{"compound": "alpha-nitrogen (N)", "system": "under 4.5 GPa pressure", "method": "DD-r2SCANH", "computed bandgap energy [eV]": 12.75, "experiment": "N2 (Pa-3): optical gap = 8.5 eV (film, 6 K, VUV absorption)"}
{"compound": "Ca2AgGa", "space_group": "P4/mmm", "method": "PBEsol", "computed bandgap energy [eV]": 0.00}
{"compound": "Pb2GeSe2Te", "space_group": "P3m1", "system": "in the Pb2SnSe2Te lattice", "method": "GW (G0W0 from HSE06)", "computed bandgap energy [eV]": 1.23}
{"compound": "Rb2NaAgTiSe4", "space_group": "C222", "system": "at 4 GPa", "method": "optB86b-vdW", "computed bandgap energy [eV]": 1.21}
{"compound": "NaBeAs", "space_group": "P-6m2", "method": "HSE06", "computed bandgap energy [eV]": 1.08}
{"compound": "Ca2Cu2In", "space_group": "Immm", "method": "HSE12s", "computed bandgap energy [eV]": 0.00}
{"compound": "MgCd2Te3", "space_group": "Cmc21", "system": "uniaxially strained by -0.75% along [001]", "method": "LDA", "computed bandgap energy [eV]": 1.07}
{"compound": "Pb7Se4Te3", "space_group": "R3m", "method": "PBEsol", "computed bandgap energy [eV]": 0.36}
{"compound": "GdCuO2", "space_group": "P63/mmc", "system": "-3% isotropic strain within the (0001) plane", "method": "DD-r2SCANH", "computed bandgap energy [eV]": 4.23}
{"compound": "c-zirconium(IV) nitride", "space_group": "I-43d", "system": "-1% isotropic strain within the (001) plane", "method": "HLE16", "computed bandgap energy [eV]": 0.80, "experiment": "unstrained Zr3N4 (cubic Th3P4 type, I-43d): band gap = 1.6 eV (direct; spectroscopy combined with theory, soft X-ray spectroscopy)"}
{"compound": "TaNb5V4", "space_group": "Amm2", "method": "r2SCAN", "computed bandgap energy [eV]": 0.00}
{"compound": "SnSi2Ge3", "space_group": "Cm", "system": "-1% isotropic strain within the (001) plane", "method": "r2SCAN", "computed bandgap energy [eV]": 0.42}